According to PET-OMat-S (machine-learned potential), AuCuSn2 (P-6m2) has a polycrystalline shear modulus in the Voigt-Reuss-Hill approximation of 24.48 GPa, a VRH Young's modulus of 65.89 GPa, a second-order elastic constant C11 of 95.08 GPa, a second-order elastic constant C12 of 59.82 GPa, a second-order elastic constant C13 of 51.11 GPa and a second-order elastic constant C33 of 130.5 GPa.
At the PBEsol+U level, sodium lanthanum titanate (NaLaTi2O6) (Cmmm) (using the NaLaHf2O6 cell parameters) shows a calculated smallest valence-to-conduction band gap at the same k-point of 2.148 eV.
According to GGA-PBE, TaCrP8 (C2) has a calculated VBM–CBM gap of 0.00 eV.
At the PET-OMat-S (machine-learned potential) level, antiperovskite Sc3TlC shows a mean atomic volume of 18.9 Å3/atom.
According to r2SCAN+D3(BJ), 2H β-gallium(II) selenide has a mean atomic volume of 24.5 Å3/atom. Experimentally, it has a volume of 24.24 Å³/atom (diffraction).
According to DFT-LDA, MoReS3Se (P3m1) (+3% biaxial strain in the (0001) plane) has an electronic density of states near the Fermi level (within about 0.2 eV) of 0.547 states/eV per atom.
At the GGA-PBEsol level, Mg5Zn3S4Se4 (Cm) shows a formation energy from the elements of -1.07 eV atom⁻¹.
At the r²SCAN level, Ti3Hf2W3Si8 (Pmm2) shows an electronic density of states near the Fermi level (within about 0.4 eV) of 0.461 states/eV per atom.
According to GGA-PBE, InGaAlP3 (Cm) (+0.75% biaxial strain in the (100) plane) has a largest Ga–ligand distance in the first coordination shell of 2.423 Å and a strain along the (100) plane normal of -0.426 %.
According to PBEsol+D3(BJ), Na2SrSnS4 (I-42m) (remark: doubtful: it includes the strain energy of another functional's geometry) has a formation energy from the elements of -1.28 eV atom⁻¹.
According to GGA-PBEsol, Li2GeMoO6 (R-3) (4 GPa) has a direction-averaged hole mass mh (harmonic mean) of 1.847 m_0.
According to PET-OMat-S (machine-learned potential), Ti4AlCN4 (R3m) (remark: without LO-TO splitting) has a top zone-centre optical mode of 745 cm⁻¹.
According to GW (G0W0 from PBE), Zn2SSe (P-4m2) has a calculated VBM–CBM gap of 2.61 eV.
According to GGA-PBEsol, IrPdGe (P4/nmm) has a formation energy from the elements of -0.25 eV atom⁻¹.
According to GGA-PBEsol, LiC (Immm) has a largest C–ligand distance in the first coordination shell of 1.259 Å.
At the DFT-LDA level, Sr3PbTi2O9 (P-3m1) shows a formation energy from the elements of -3.02 eV atom⁻¹.
At the GGA-PBE level, Zn3S2Te (I-4m2) (-4.5% biaxial strain in the (001) plane, other dimensions held) shows a calculated VBM–CBM gap of 1.16 eV.
According to GGA-PBE, tetrairon mononitride (Fe4N) (P-43m) has a formation energy from the elements of 0.29 eV atom⁻¹. In experiments on it, the formation enthalpy is -0.023 eV/atom (cubic, 298 K).
At the DFT-LDA level, WTi2VSe8 (Cmm2) shows a formation energy from the elements of -0.71 eV atom⁻¹.
According to GGA-PBEsol, tin(IV) sulfide (SnS2) (P42/mnm) (remark: without LO-TO splitting) has a top zone-centre optical mode of 360 cm⁻¹. In experiments on SnS2 (P-3m1), the highest zone-centre phonon is 339 cm⁻¹ (single crystal, room-temperature far-infrared reflectivity).
At the GGA-PBEsol level, PbZr3O4F6 (Fm-3m) (8 GPa) shows a minimum optical phonon frequency ω_min at the Γ point (imaginary modes negative) of 66.15 cm⁻¹.
According to HSE06+D3(BJ), GeSiO4 (C2221) (+1% biaxial strain in the (010) plane) has a calculated smallest valence-to-conduction band gap at the same k-point of 6.302 eV.
At the HSE06@PBE level, Be3B2O6 (P42/mnm) shows a calculated smallest valence-to-conduction band gap at the same k-point of 9.935 eV.
At the GGA-PBE level, Ta3W2C5 (Immm) (-1% biaxial strain in the (001) plane) shows a mean atomic volume of 10.8 Å3/atom.